DFT results

| Compound | Space group | System | Functional | Remark | Result | measured |
|---|---|---|---|---|---|---|
| AgCoB | P4/nmm | - | DFT-PBEsol | - | average DOS within approximately ±0.2 eV of the Fermi level 0.420 states/eV per atom; G_H 54.79 GPa; modulus of elasticity (Hill average) 149.1 GPa; second-order elastic constant C11 278.8 GPa; second-order elastic constant C12 98.19 GPa; second-order elastic constant C13 157.6 GPa | - |
| wurtzite GaP | - | - | DFT-PBEsol | without LO-TO splitting | ω_max(Γ) 366 cm^-1 | GaP (F-43m): highest zone-centre phonon 364.2 cm⁻¹ (far-infrared ellipsometry) |
| SnGe3Si6 | Imm2 | +1.5% biaxial strain in the (100) plane | BEEF-vdW | - | strain-induced change in total energy 5.104 meV atom⁻¹; mean in-plane stress σ_∥ (positive = tensile) 2.418 GPa | - |
| BaSrPd2Ag | C2 | - | vdW-DF-cx | - | average DOS within approximately ±0.4 eV of the Fermi level 0.403 states/eV per atom | - |